With EAM (force field), we obtain for orthorhombic CoFeNiPt in Pmmm an average volume per atom of 11.7 Å³/atom.
Calculations on ScInN2 in Pmn21 (+1.6% uniaxial strain along [001]) with r2SCAN meta-GGA yield an average volume per atom of 15.0 Å³/atom.
Calculations on alpha-elemental tin with DFT (PBE) yield an average volume per atom of 36.8 Å³/atom. In experiments on it, the volume is 34.19 Å³/atom (diffraction).
With SevenNet-0 (machine-learned potential), we obtain for rhombohedral As3Hg6P in R-3m (remark: doubtful: it relaxed to a cell whose proportions differ from the given one's by over 8%) an average volume per atom of 27.8 Å³/atom.
With DFT (PBEsol), we obtain for monoclinic CrP8Ta in C2 (-1% biaxial strain in the (001) plane) an average volume per atom of 15.5 Å³/atom.
With DFT (PBEsol), we obtain for rhombohedral CdSSeZn in R3m an average volume per atom of 23.6 Å³/atom.
Calculations on hexagonal AsCrFe in P-62m with DFT (PBE) (remark: not the ground state) yield an average volume per atom of 13.0 Å³/atom.
With DFT-LDA, we obtain for tetragonal O4TiV in I-4m2 (-1.5% biaxial strain in the (001) plane) an average volume per atom of 10.6 Å³/atom.
Calculations on trigonal Ge3Si2Sn in P3m1 (-1.5% uniaxial strain along [1-100]) with DFT (PBEsol) yield an average volume per atom of 23.4 Å³/atom.
With DFT (PBEsol), we obtain for hexagonal CoPdSi in P-62m an average volume per atom of 12.2 Å³/atom.
With PBE+U, we obtain for orthorhombic B7Eu3Nb in Cmcm an average volume per atom of 13.4 Å³/atom.
With rVV10, we obtain for hexagonal MoReTe4 in P-6m2 (at 3 GPa) an average volume per atom of 25.1 Å³/atom.
Calculations on tetragonal HfO6Sn2Zr in P4/mmm with MACE-MPA-0 (machine-learned potential) yield an average volume per atom of 14.5 Å³/atom.
With DFT (PBEsol), we obtain for LiInCl4 in R-3m an average volume per atom of 22.1 Å³/atom.
Calculations on monoclinic O4SnZr in C2 (+1% biaxial strain in the (001) plane) with r2SCAN meta-GGA yield an average volume per atom of 25.2 Å³/atom.
Calculations on β-Sn3N4 in P63/m with PET-OMAD-S (machine-learned potential) yield an average volume per atom of 16.6 Å³/atom.